Computed values

CrIr2Zn in P4/mmm by LDA (VWN) → density of states N(E) averaged over approximately E_F ± 0.2 eV 0.677 states/eV per atom, average Fermi velocity 4.902 10⁵ m/s
BiMnCa2O6 in C2/m, -0.8% uniaxial strain along [010] by GGA-PBEsol → density of states N(E) averaged over approximately E_F ± 0.2 eV 0.309 states/eV per atom, spin polarization around the Fermi energy 29.79 %, max. atomic spin moment m_s 2.611 μ_B, E(ε) − E(0) 0.503 meV/atom, uniaxial normal stress (compression negative) -1.404 GPa
MoTi2ZrN4 in R3m, -1% biaxial strain in the (0001) plane by r²SCAN (remark: doubtful: the average over energy may be far from the value at the Fermi level itself, and can even change the other way) → density of states N(E) averaged over approximately E_F ± 0.2 eV 0.432 states/eV per atom
Cu2NiIr in C2/m, -1% biaxial strain in the (100) plane by GGA-PBEsol → density of states N(E) averaged over approximately E_F ± 0.2 eV 0.959 states/eV per atom, average Fermi velocity 2.899 10⁵ m/s, E(ε) − E(0) 3.631 meV/atom, mean biaxial stress (tension positive) -5.155 GPa
Pb3Pd2Hf3 in P-62m by TM → density of states N(E) averaged over approximately E_F ± 0.2 eV 0.605 states/eV per atom
SbTeSe3 in P21/m, at 4.5 GPa by r²SCAN → density of states N(E) averaged over approximately E_F ± 0.2 eV 0.148 states/eV per atom
cubic perovskite strontium ferrate(IV) in Pm-3m by rSCAN → density of states N(E) averaged over approximately E_F ± 0.2 eV 0.165 states/eV per atom, spin polarization around the Fermi energy 16.74 %, max. atomic spin moment m_s 3.359 μ_B; vs experiment: ordered moment = 2.96 μB (cubic perovskite, single crystal, for Fe, 2 K, single-crystal neutron diffraction)
vanadium(IV) telluride in Pnnm, on the lattice of MnTe2 by v2-sregTM → density of states N(E) averaged over approximately E_F ± 0.2 eV 0.606 states/eV per atom, max. atomic spin moment m_s 1.084 μ_B
SnTi3 in Pm-3m by LDA → density of states N(E) averaged over approximately E_F ± 0.2 eV 1.468 states/eV per atom
In5FeYb in P4/mmm by r²SCAN (remark: not the ground state; 4f moments left out) → density of states N(E) averaged over approximately E_F ± 0.2 eV 0.473 states/eV per atom, spin polarization around the Fermi energy -29.83 %, max. atomic spin moment m_s 2.550 μ_B
Ni3Co3IrMo in P-4m2 by LDA → density of states N(E) averaged over approximately E_F ± 0.2 eV 1.368 states/eV per atom, spin polarization around the Fermi energy -13.29 %, max. atomic spin moment m_s 0.611 μ_B
Sc4PtNi2Al in R-3m by GGA-PBEsol → density of states N(E) averaged over approximately E_F ± 0.2 eV 0.697 states/eV per atom
AlHfGe in Cmcm, +1.5% biaxial strain in the (001) plane by LDA → density of states N(E) averaged over approximately E_F ± 0.2 eV 0.414 states/eV per atom, E(ε) − E(0) 3.537 meV/atom, mean biaxial stress (tension positive) 2.313 GPa
NiAs-type titanium(II) telluride, at 3 GPa by r²SCAN → density of states N(E) averaged over approximately E_F ± 0.2 eV 0.670 states/eV per atom, average Fermi velocity 2.156 10⁵ m/s
Ni2CoTi in P4/mmm, +2% biaxial strain in the (001) plane by LAK (remark: doubtful) → density of states N(E) averaged over approximately E_F ± 0.2 eV 0.490 states/eV per atom, average Fermi velocity 1.886 10⁵ m/s, spin polarization around the Fermi energy -76.11 %, max. atomic spin moment m_s 1.452 μ_B, E(ε) − E(0) 8.667 meV/atom, mean biaxial stress (tension positive) 4.774 GPa
Zr3SSe3Te2 in P3m1 by r²SCAN-L → density of states N(E) averaged over approximately E_F ± 0.2 eV 0.194 states/eV per atom